Calculations on GdHO [F-43m] with PBEsol ΔSCF, scaled to measurement yield an estimated energy of Ce³⁺'s lowest 4f-5d absorption of 2.57 eV.
Calculations on the scandium copper silicide Sc2CuSi [Pmc21] with DFT-r2SCAN yield a volume of 18.2 Å³/atom.
With DFT-r2SCAN, we obtain for a (01-12)-oriented surface of Sr3(BO3)2 [R-3c] a surface energy of 0.79 J/m2.
With DFT-r2SCAN, we obtain for the mercury iridium selenide HgIr2Se4 [Fd-3m] a volume of 22.1 Å³/atom.
With r²SCAN+rVV10, we obtain for a (001)-oriented surface of CdPtO2(OH)2 [P21/c] a surface energy of 1.27 J/m2.
Calculations on the indium rhenium nitride InRe3N6 [I41/amd] with DFT-HSE06 yield a calculated band gap of 0.00 eV.
Calculations on Zr9Sn4N6 [R-3m] with DFT-r2SCAN yield a density of 7.57 g/cm³, an energy above competing phases of 72 meV/atom, a cohesive energy of 6.25 eV/atom and a states at Fermi level of 0.28 per eV per atom.
With DFT-HSE06, we obtain for La6Sc4GaAl4BO24 [I-4c2] a calculated least direct gap of 4.74 eV, a calculated band gap with spin-orbit coupling of 4.72 eV, a density of 5.22 g/cm³ and an energy above competing phases of 51 meV/atom.
With DFT-HSE06, we obtain for La6GeTe7 [P21] a calculated band gap of 0.69 eV.
Calculations on ZnGeO3 [R-3] with DFT-r2SCAN yield a volume of 9.9 Å³/atom.
Calculations on the zinc tantalum niobium oxide ZnTaNbO6 [Pbcn] with DFT-r2SCAN yield a bulk modulus of 173 GPa.
With DFT-r2SCAN, we obtain for Tl4P2O7 [C2/c] (no spin) a formation energy of -1.79 eV/atom.
With DFT-r2SCAN, we obtain for intermetallic Mo3Ru2Ir2Zn3 [C2/m] a volume of 14.3 Å³/atom.
Calculations on a (11-2)-oriented surface of GdYGa18B4N24 [P1] with DFT-r2SCAN yield a surface energy of 1.33 J/m2.
Calculations on a (11-1)-oriented surface of CaLaAlHfO6 [Pc] with DFT-r2SCAN yield a surface energy of 1.56 J/m2.
Calculations on a (111)-oriented surface of intermetallic LaPt4Hg [F-43m] with DFT (LDA) yield a surface energy of 1.75 J/m2.
With DFT-r2SCAN, we obtain for Y4Te4S [I4/m] a formation energy of -1.76 eV/atom.
Calculations on the magnesium ruthenium molybdenum oxide Mg23RuMo8O48 [R3] with DFT-HSE06 yield a calculated band gap with spin-orbit coupling of 2.43 eV and an energy above competing phases of 72 meV/atom.
With r²SCANh, we obtain for the calcium lutetium oxide CaLu2O4 [Fd-3m] a formation energy of -3.65 eV/atom.
Calculations on a (01-12)-oriented surface of KMg4SbTe3 [P-3m1] with HSE06, as a correction to r²SCAN+rVV10 yield an ionisation energy by HSE06 of 4.69 eV and an electron affinity by HSE06 at the most stable face of 2.93 eV.
Calculations on Ti3CN2 [I4/mmm] with DFT-r2SCAN yield a magnetic moment of 0.00 μB/atom.
With DFT-r2SCAN, we obtain for Ba2TiO4 [Fmm2] a volume of 15.4 Å³/atom. As measured, Ba2TiO4 (P21/c) has a volume of 17.65 Å³/atom (diffraction).
With DD-r²SCANH with spin-orbit coupling, we obtain for the lutetium gold oxide LuAuO2 [P63/mmc] an excess of the least direct gap over the band gap by DD-r2SCANH of 0.00 eV.
Calculations on the calcium lead tin telluride Ca2PbSnTe4 [P4/mmm] with DFT-HSE06 yield a calculated least direct gap of 0.58 eV and a calculated band gap with spin-orbit coupling of 0.00 eV.